HgZnO2 (C2/c, no. 15); r²SCAN; G-modulus: 18 GPa; Young modulus: 49 GPa
ScRhAl5 (P4/mmm, no. 123); r²SCAN; G-modulus: 73 GPa; Young modulus: 179 GPa
MoCrP2 (P63/mmc, no. 194); r²SCAN; G-modulus: 105 GPa; Young modulus: 252 GPa
AgAu3In4Te8 (P1, no. 1); r2SCAN+rVV10; G-modulus: 15 GPa; Young modulus: 41 GPa
Sr3BiBr3 (Pm-3m, no. 221); r2SCAN+rVV10; G-modulus: 18 GPa; Young modulus: 45 GPa
ZrCo4Ga3 (P4/mmm, no. 123); r²SCAN; G-modulus: 89 GPa; Young modulus: 226 GPa
SrWN3 (C2/c, no. 15); r²SCAN; G-modulus: 19 GPa; Young modulus: 54 GPa
HfTaC2 (I41/amd, no. 141); r²SCAN; G-modulus: 220 GPa; Young modulus: 528 GPa [observed: HfTaC2 (alloy, Fm-3m): Young's modulus 549 GPa (95.7% dense)]
La3Ni3Bi (Cmcm, no. 63); r2SCAN+rVV10; G-modulus: 17 GPa; Young modulus: 48 GPa
Hf3GeO8 (I-42m); r2SCAN+rVV10; G-modulus: 61 GPa; Young modulus: 167 GPa
ZrBe16Ge15As32 (P-4, no. 81); r²SCAN; G-modulus: 52 GPa; Young modulus: 128 GPa
CrGa2 (P4/mmm, no. 123); r²SCAN; G-modulus: 53 GPa; Young modulus: 128 GPa
LuOs3B2 (P6/mmm, no. 191); GGA-PBEsol; G-modulus: 139 GPa; Young modulus: 357 GPa
1T-PtS2 (P-3m1); r2SCAN+rVV10; G-modulus: 35 GPa; Young modulus: 86 GPa
Mg2Co3Si (P63/mmc, no. 194); r²SCAN; G-modulus: 81 GPa; Young modulus: 201 GPa
ZnZrN2 (Pna21); r2SCAN+rVV10; G-modulus: 41 GPa; Young modulus: 112 GPa
LiNi3O4 (C2/m, no. 12); r2SCAN+U; G-modulus: 96 GPa; Young modulus: 244 GPa
ErRhP (Pnma); r²SCAN; G-modulus: 86 GPa; Young modulus: 217 GPa
Mg2NCl (R-3m); r2SCAN+rVV10; G-modulus: 57 GPa; Young modulus: 142 GPa
ZrMoN (P4/nmm); r²SCAN; G-modulus: 145 GPa; Young modulus: 367 GPa
Ti2V2Co (I4/mmm, no. 139); r²SCAN; G-modulus: 63 GPa; Young modulus: 168 GPa
LiTlTe2 (I-42d); r2SCAN+rVV10; G-modulus: 10 GPa; Young modulus: 26 GPa
CuHg2AlTe4 (Pmn21, no. 31); r2SCAN+rVV10; G-modulus: 18 GPa; Young modulus: 49 GPa
Zr4MoZn3 (P4/mmm); r²SCAN; G-modulus: 46 GPa; Young modulus: 121 GPa
MgZnTeSe (I212121, no. 24); r2SCAN+rVV10; G-modulus: 20 GPa; Young modulus: 52 GPa
LaNb3O9 (Cmcm, no. 63); r²SCAN; G-modulus: 42 GPa; Young modulus: 113 GPa
Mn3Ru13 (Amm2, no. 38); r²SCAN; G-modulus: 153 GPa; Young modulus: 382 GPa
TmNiIn4 (Cmcm); r²SCAN; G-modulus: 35 GPa; Young modulus: 91 GPa
Sc3SnB (Pm-3m, no. 221); r²SCAN; G-modulus: 75 GPa; Young modulus: 175 GPa
CsBiF6 (R-3, no. 148); r²SCAN; G-modulus: 7 GPa; Young modulus: 17 GPa
Sc2AsS (P63/mmc); r²SCAN; G-modulus: 63 GPa; Young modulus: 155 GPa
Cu2ZnGeTeS3 (Cm, no. 8); r2SCAN+rVV10; G-modulus: 33 GPa; Young modulus: 87 GPa